Simulation summary

According to BEEF-vdW, Cu has a bulk elastic modulus of 122 GPa. Experiment gives it a bulk modulus of 140 GPa (293 K, soft).
At the r2SCAN0, Reuss's bound, as under hydrostatic pressure level, portlandite (Ca(OH)2) shows a bulk elastic modulus of 31 GPa. In the lab, Ca(OH)2 (P-3m1) shows a bulk modulus of 31.6 GPa (single crystal, Brillouin scattering).